Calculated properties

| Compound | Symmetry | Case | Method | Remark | Result | measured |
|---|---|---|---|---|---|---|
| cubic Fe$_{2}$NiSi (iron nickel silicide) | F$\bar{4}$3m, #216 | under 5 GPa | PET-OMat-S (machine-learned potential) | - | cell volume per atom 10.9 Å^3/atom | - |
| rhombohedral MnFeC$_{2}$O$_{6}$ | R$\bar{3}$, #148 | - | r2SCAN+rVV10 | - | magnetic moment 0.90 μ_B/atom | - |
| orthorhombic Lu$_{2}$Mn$_{3}$Si$_{6}$ (lutetium manganese silicide) | Cmmm, #65 | - | DFT-PBE | - | largest single-site spin moment (m$_{max}$) 2.620 μB | - |
| InAl2N3 | P3m1 | - | PET-MAD-S 1.6+D3(BJ) (machine-learned potential) | - | cell volume per atom 12.0 Å^3/atom | - |
| cubic AlN (aluminum nitride) | F$\bar{4}$3m, #216 | - | DFT-PBEsol | - | ε$_{s}$ 8.4 | AlN (F-43m): static permittivity 8.07 (film, from the ellipsometric dielectric function) |
| BaIrAgIn2 | I4mm | +1% uniaxial strain along [110] | DFT-r2SCAN | - | N(E) within ~0.2 eV of E$_{F}$ 0.576 states/eV per atom; energy difference ΔE with respect to the unstrained lattice 0.206 meV/atom; σ$_{uniaxial}$ (tensile > 0) 0.360 GPa | - |
| rhombohedral AgCoO$_{2}$ (silver cobalt oxide) | R$\bar{3}$m, #166 | +4.5% shear deformation between [0001] and [11$\bar{2}$0] | DFT-r2SCAN | - | energy difference ΔE with respect to the unstrained lattice 1.283 meV/atom; σ$_{shear}$ 0.845 GPa | - |
| orthorhombic La$_{2}$ScTaO$_{7}$ (lanthanum scandium tantalum oxide) | Cmmm, #65 | - | DFT-r2SCAN | - | cell volume per atom 14.3 Å^3/atom | - |
| tetragonal Ti-Ta-Al compound TiTaAl$_{2}$ | I4/mmm, #139 | - | PET-OMat-S (machine-learned potential) | without LO-TO splitting | highest phonon wavenumber at q = 0 (without LO–TO splitting) 306 cm^-1 | - |
| TiS$_{2}$ (titanium(IV) sulfide) | - | nanosheet | DFT (LDA) | - | N(E) within ~0.2 eV of E$_{F}$ 0.137 states/eV per atom | - |
| monoclinic Sn$_{3}$ZnO$_{4}$ (tin zinc oxide) | Cm, #8 | - | DFT-PBE | doubtful: it includes the strain energy of another functional's geometry | ΔE$_{f}$ -1.10 eV/atom | - |
| orthorhombic MgGeN2 | Pna21 | - | DFT-PBE | doubtful: it includes the strain energy of another functional's geometry | ΔE$_{f}$ -0.54 eV/atom | - |
| InSb3Se6 | R3m | - | DFT (LDA) | - | ΔE$_{f}$ -0.30 eV/atom | - |
| monoclinic ZrTa$_{2}$NbN$_{4}$ (zirconium tantalum niobium nitride) | P2/m, #10 | - | MACE-MPA-0 (machine-learned potential) | - | cell volume per atom 11.3 Å^3/atom | - |
| tetragonal BaPbZr$_{2}$O$_{6}$ (barium lead zirconium oxide) | P4/mmm, #123 | - | WC | doubtful: it includes the strain energy of another functional's geometry | ΔE$_{f}$ -2.94 eV/atom | - |
| rhombohedral MgZnO$_{2}$ (magnesium zinc oxide) | R3m, #160 | +1.6% isotropic strain within the (0001) plane | PET-MAD-S 1.6 (machine-learned potential) | - | energy difference ΔE with respect to the unstrained lattice 4.677 meV/atom; average in-plane stress (tensile positive) 3.995 GPa | - |
| orthorhombic BaSrZr$_{2}$O$_{6}$ (barium strontium zirconium oxide) | Pmm2, #25 | under uniaxial strain of -1.5% in the [010] direction | DFT-r2SCAN | doubtful | hole effective mass m$_{h}$* harmonically averaged over directions 1.400 m_0 | - |
| monoclinic SnSi$_{2}$O$_{6}$ | C2, #5 | - | DFT (LDA) | - | m$_{e}$* 0.54 m_0 | - |
| tetragonal NaAuO (sodium gold oxide) | P4/mmm, #123 | - | SevenNet-l3i5 (machine-learned potential) | - | C$_{44}$ 16.12 GPa; Poisson's ratio (Voigt–Reuss–Hill average) 0.284; longitudinal wave velocity of the polycrystalline aggregate 3.295 km s⁻¹; v$_{t}$ (polycrystal) 1.808 km s⁻¹; Debye temperature Θ$_{D}$ from the average sound velocity 238.0 K | - |
| VAlO3 | R-3 | -1.5% biaxial strain in the (0001) plane | DFT-PBEsol | - | cell volume per atom 9.1 Å^3/atom | - |
| MgCuO2 | R-3m | - | PET-OMat-S (machine-learned potential) | - | cell volume per atom 9.7 Å^3/atom | - |
| cubic NiCr$_{2}$Se$_{4}$ (nickel chromium selenide) | Fd$\bar{3}$m, #227 | under uniaxial strain of -0.75% in the [001] direction | DFT-PBE | doubtful | magnetic moment 0.63 μ_B/atom | - |
| hexagonal CaGd$_{3}$Pt$_{2}$Si$_{6}$ (calcium gadolinium platinum silicide) | P6/mmm, #191 | - | PBE+U | - | cell volume per atom 26.9 Å^3/atom | - |
| InGaSb2 | P3m1 | - | r2SCAN0 | doubtful: the run may have ended in a false, metastable or unconverged electronic or spin state | calculated band gap E$_{g}$ 0.34 eV | Ga0.5In0.5Sb (alloy, F-43m): band gap 0.43 eV |
| trigonal Zn$_{2}$SeTe | P3m1, #156 | - | DFT (LDA) | - | minimum optical phonon frequency ω$_{min}$ at the Γ point (imaginary modes negative) 43.73 cm^-1 | - |
| hexagonal WMo$_{3}$O$_{8}$ (tungsten molybdenum oxide) | P$\bar{6}$m2, #187 | - | DFT-PBE | - | m$_{e}$* 0.64 m_0 | - |
| MoTe$_{2}$ (molybdenum ditelluride) | - | nanosheet, uniaxial strain of +3% in the sheet plane, transverse to the shortest primitive vector | DFT-r2SCAN | - | energy difference ΔE with respect to the unstrained lattice 7.968 meV/atom; σ$_{2D}$ (uniaxial, tensile positive) 2.266 N/m | - |
| Zr3Si3N8 | P-6 | - | DFT-PBE | - | cell volume per atom 13.9 Å^3/atom | - |
| tetragonal FeGa$_{2}$Te$_{4}$ (iron gallium telluride) | P$\bar{4}$2m, #111 | under 6 GPa | r2SCAN+rVV10 | - | magnetic moment 0.00 μ_B/atom | - |
| NaSbF4 | R-3m | - | DFT-PBE | - | ΔE$_{f}$ -2.43 eV/atom | - |
| hexagonal Ta$_{4}$NbP$_{5}$ (tantalum niobium phosphide) | P$\bar{6}$m2, #187 | - | DFT-r2SCAN | without LO-TO splitting | highest phonon wavenumber at q = 0 (without LO–TO splitting) 403 cm^-1 | - |
| Mg3MnO4 | Pm-3m | -2% biaxial strain in the (001) plane | DFT-PBEsol | doubtful | hole effective mass m$_{h}$* harmonically averaged over directions 1.292 m_0; energy difference ΔE with respect to the unstrained lattice 7.937 meV/atom | - |